formula & space group & system & functional & remark & result & expt. \\
\hline
BaSrTi2O6 & I4mm & - & GGA-PBE & - & calculated band gap 1.83 eV & Ba0.5Sr0.5TiO3 (alloy, Pm-3m): optical gap = 3.96 eV (film) \\
Nb3Sn & Pm-3m & - & GGA-PBE & doubtful: the k-mesh, or the interpolation on it, may be too coarse & density of states within about 0.2 eV of the Fermi energy 1.044 states/eV per atom; Fermi-surface average of v$_F$ 2.953 10⁵ m/s & - \\
cubic thallium monochloride & Fm$\bar{3}$m, no. 225 & +2.25% uniaxial strain along [001] & GGA-PBEsol & - & average high-frequency dielectric constant 4.150 & unstrained TlCl (Pm-3m): electronic permittivity = 5.1 (square of refractive index) \\
cubic potassium metaniobate & Pm$\bar{3}$m, no. 221 & +2.25% shear strain between [001] and [110] & GW (G0W0 from PBE) & - & calculated band gap 2.46 eV & - \\
PbSrTi2O6 & Fm-3m & - & GGA-PBEsol & - & volume per atom 11.9 Å^3/atom & - \\
orthorhombic In$_3$GaNSb$_3$ & Amm2, no. 38 & - & PET-MAD-S 1.6 (machine-learned potential) & - & bulk modulus K 54 GPa & - \\
orthorhombic VOTe & Pmn2$_1$, no. 31 & - & PET-OMat-S (machine-learned potential) & doubtful: it relaxed to a cell whose proportions differ from the given one's by over 8%; without LO-TO splitting & highest optical phonon frequency at Γ 536 cm^-1 & - \\
Ga4AlAs5 & Cm & on the lattice of Ga4AlP5 & LDA & - & calculated band gap 1.26 eV & Al0.2Ga0.8As (alloy, F-43m): band gap = 1.76 eV (film, low temperature, -400 mV bias, photocurrent onset) \\
WSSe & P-3m1 & - & MS2 & - & calculated band gap 0.81 eV & WSSe (P3m1): optical gap = 1.9 eV (film, 1 layer, 0 K, photoluminescence) \\
Mg$_2$IBr$_3$ & - & isolated sheet & rev-vdW-DF2 & doubtful & CBM depth below vacuum 3.41 eV & - \\
cubic Mg$_3$ZnSe$_4$ & Pm$\bar{3}$m, no. 221 & - & PET-OMat-S (machine-learned potential) & - & lowest zone-center optical phonon frequency (negative if imaginary) -28.67 cm^-1 & - \\
Li2PbHfSe4 & Pmm2 & - & revPBE & doubtful & m$_e$* 0.45 mₑ & - \\
InGaAl2N4 & Pm & -1.2% biaxial strain in the (010) plane & GGA-PBEsol & - & lattice parameter a 5.190 angstrom; unit-cell parameter b 3.248 angstrom; cell parameter along the c axis 5.548 angstrom; density 5.230 g cm⁻³; average nearest-neighbor distance 1.915 angstrom; smallest first-neighbour distance of nitrogen 1.853 angstrom & - \\
trigonal elemental selenium & - & +1.6% biaxial strain in the (0001) plane & PBE+D3(BJ) & - & lattice parameter a 4.124 angstrom; cell parameter along the c axis 5.092 angstrom; density 5.245 g cm⁻³; average nearest-neighbor distance 2.437 angstrom; smallest first-neighbour distance of selenium 2.437 angstrom; longest Se–neighbour distance in the first coordination sphere 2.437 angstrom & unstrained Se (P3121): a = 4.35, c = 4.95 Å (286 K); unstrained Se (hexagonal, P3121): density = 4.8 g/cm³ (300 K) \\
tetragonal RbZn$_4$As$_3$ & P4/mmm, no. 123 & +0.75% biaxial strain in the (001) plane & GGA-PBE & - & volume per atom 23.5 Å^3/atom & unstrained RbZn4As3 (P4/mmm): volume = 22.52 Å³/atom (200 K, diffraction) \\
TiMoN2 & P-3m1 & - & GGA-PBEsol & - & Fermi-surface average of v$_F$ 3.708 10⁵ m/s & - \\
monoclinic SnCdSeTe & Cm, no. 8 & on the lattice of SnGeSeTe & LDA & - & density of states within about 0.2 eV of the Fermi energy 0.167 states/eV per atom & - \\
tetragonal CrTiN$_2$ & P4/mmm, no. 123 & on the lattice of CrZrN2 & PET-OMat-S (machine-learned potential) & - & c$_{44}$ 96.27 GPa; Poisson's ratio ν$_H$ in the Hill approximation 0.264; polycrystalline longitudinal sound velocity 6.827 km/s; aggregate shear-wave velocity V$_S$ 3.864 km/s; elastic-constant Debye temperature T$_D$ 576.9 K & - \\
GdPt5 & P6/mmm & - & PET-OMat-S (machine-learned potential) & without LO-TO splitting & highest optical phonon frequency at Γ 229 cm^-1 & - \\
orthorhombic SrCaZr$_2$O$_6$ & Imm2, no. 44 & at 15 GPa & rigid-ion Morse (force field) & - & volume per atom 12.7 Å^3/atom & - \\
trigonal In$_4$GaAlSb$_6$ & P3m1, no. 156 & - & LDA & doubtful: it includes the strain energy of another functional's geometry & formation energy -0.08 eV atom⁻¹ & - \\
trigonal Sc$_2$Ge$_2$S$_5$ & P$\bar{3}$m1, no. 164 & - & rev-vdW-DF2 & - & hole conductivity effective mass (directional harmonic mean) 0.554 mₑ & - \\
monoclinic W$_4$FeNiB$_4$ & C2/m, no. 12 & +1.5% biaxial strain in the (100) plane & MACE-MPA-0 (machine-learned potential) & - & strain energy per atom 9.301 meV/atom; mean in-plane stress (negative in compression) 9.301 GPa & - \\
GaAl2As3 & P3m1 & on the lattice of GaAl2P3 & PBE+D3 & without LO-TO splitting & highest optical phonon frequency at Γ 423 cm^-1 & - \\